Within WC, RbLaSe2 in R-3m, rhombohedral (remark: doubtful: it includes the strain energy of another functional's geometry) is found to have a formation energy per atom of -1.79 eV per atom. The (010) facet of Ca2AgCu2 in C2/c, monoclinic (d_slab = 11.1 Å) was studied in MACE-MPA-0 (machine-learned potential), where its E_surf equals 0.67 J m-2. Within HSE06, Mg4NbRh5 in P4/mmm, tetragonal is found to have a mean density of states in a window of roughly ±0.4 eV centred on E_F of 0.342 states/eV per atom. A Ga dopant on a Pt site (GaPt) (site 3 of 3) in La2Pt4Al3Si in C222, orthorhombic (substitution level 1/12) was studied in MGGAC, where its mean density of states in a window of roughly ±0.4 eV centred on E_F equals 0.531 states/eV per atom. Within HSE06, the (010) surface of ZrSb in Cmcm (10.4 Å film) (remark: doubtful: it includes the strain energy of another functional's geometry) is found to have an E_surf of 0.98 J m-2. Within PBEsol, a neutral missing Ni atom (VNi) in TiNiSi in P-62m, hexagonal (27-atom supercell, referenced to the pure elements) is found to have an energy of formation of 2.67 eV. Within HSE06+D3(BJ), TaSn3S4Se4 in P2/m, monoclinic is found to have a mean density of states in a window of roughly ±0.4 eV centred on E_F of 0.142 states/eV per atom. Within HSE06, the (001) facet of Sr8Ag in I4/mmm, tetragonal (d_slab = 4.4 Å) is found to have a calculated band-gap energy of 0.00 eV. CoPd5 in Cmmm was studied in r2SCAN, where its incompressibility equals 177 GPa. LaPt4CuAlGa in P2/m, monoclinic was studied in OFR2 (remark: doubtful: it includes the strain energy of another functional's geometry), where its formation energy per atom equals -0.82 eV per atom. Within r2SCAN, an Au dopant on an Ir site (AuIr) (next to 4 Ir, 6 Ta and 2 W) in Ta3WIr4 in Pmmm, orthorhombic (substitution level 1/16) is found to have a substitution energy of 1.23 eV. Ge3Si2C in P3m1, trigonal was studied in r2SCAN, where its mean density of states in a window of roughly ±0.2 eV centred on E_F equals 0.073 states/eV per atom. Within PBEsol, a neutral missing S atom (VS) (site 5 of 6) in HgZnS2 in Pm, monoclinic (24-atom supercell, referenced to the pure elements) is found to have an energy of formation of 1.30 eV. Within HLE17, Mg3V2O8 in R-3m is found to have a threshold energy for strong absorption (10 per micrometer) of 3.470 eV, an optical reflectivity at a wavelength of 589 nm of 14.85 %, a n at 589 nm of 2.254, a 589 nm extinction coefficient of 0.000, a n at 193 nm of 1.736 and a 193 nm extinction coefficient of 0.922. An In dopant on a Zn site (InZn) in BaZn2O3 in Immm, orthorhombic (25% In substitution) was studied in LDA, where its calculated largest energy gap near the Fermi level equals 0.931 eV and its calculated E_gap (HOMO-LUMO) equals 0.000 eV. Neutral Ru on the Ir site (RuIr) in RuIrO4 in Cmmm, orthorhombic (supercell size: 24 atoms) was studied in optB88-vdW, where its mean density of states in a window of roughly ±0.4 eV centred on E_F equals 0.514 states/eV per atom. Within PBEsol, Fe13Ge3 in Pm-3m, cubic is found to have a unit cell dimension a of 5.627 Å. Experimentally, it has a = 5.763 Å. CuGe2P3 in Imm2, orthorhombic was studied in SevenNet-l3i5 (machine-learned potential), where its incompressibility equals 80 GPa. Measurements on CuGe2P3 (E1, F-43m) find a bulk modulus of 86.7 GPa. A sheet of SbS2 in C2/m (2 layers) was studied in rVV10, where its cleavage energy equals 0.59 J m-2. The (010) facet of TaRhGe in Pnma, orthorhombic (d_slab = 7.7 Å) was studied in r2SCAN, where its work function equals 4.71 eV. Within HSEsol, the (110) facet of SrCaSn in F-43m, cubic (d_slab = 8.2 Å) is found to have a calculated band-gap energy of 0.38 eV. Within LDA, a Ge dopant on an Al site (GeAl) (site 2 of 2) in In3GaAl2As6 in Pm, monoclinic (substitution level 1/4) is found to have a calculated E_gap (HOMO-LUMO) of 0.000 eV. Within r2SCAN+SOC, a Zr dopant on an Al site (ZrAl) in purple plague (AuAl2) (substitution level 1/32) (remark: doubtful) is found to have a mean density of states in a window of roughly ±0.4 eV centred on E_F of 0.299 states/eV per atom. The (100) facet of lanthanum orthovanadate (LaVO4) in P4/nbm, tetragonal (d_slab = 8.6 Å) was studied in r2SCAN+rVV10, where its electron affinity equals 3.99 eV. Within HSE06, CsLiSnCl6 in P312, trigonal is found to have a calculated band-gap energy of 4.54 eV. The (11-20) facet of Ga2Al2P3As in P3m1, trigonal (d_slab = 5.8 Å) was studied in LDA, where its ionisation energy equals 5.81 eV. A neutral Sb self-interstitial (Sb_i) in Au3Sb2 in P21/c, monoclinic (30-atom supercell, Sb-rich conditions) was studied in HSE06 (remark: doubtful: it includes the strain energy of another functional's geometry), where its energy of formation equals 1.38 eV. Within r2SCAN+rVV10, LaCrF6 in Fm-3m, cubic is found to have a largest on-site spin moment of 2.543 μ_B. Within r2SCAN+D3(BJ)+SOC, a neutral missing Sc atom (VSc) in YSc2Pt9 in P4/mmm, tetragonal (24-atom supercell, referenced to the pure elements) (remark: doubtful: it includes the strain energy of another functional's geometry) is found to have an energy of formation of 5.99 eV. gadolinium(III) oxide (Gd2O3) in C2/m, monoclinic was studied in PBEsol, where its mean atomic volume equals 13.9 Å³ per atom. As measured, Gd2O3 (Ia-3) has a volume of 15.80 Å³/atom (293 K, diffraction). Pt5Se7STe2 in P-1, triclinic (dopants close together) was studied in LDA (remark: doubtful: it includes the strain energy of another functional's geometry), where its pair interaction energy (negative = attractive) equals -0.021 eV. A Mo dopant on a W site (Mo_W) in VW2CN2 in P-6m2, hexagonal (substitution level 1/8) was studied in TASK, where its mean density of states in a window of roughly ±0.4 eV centred on E_F equals 0.342 states/eV per atom.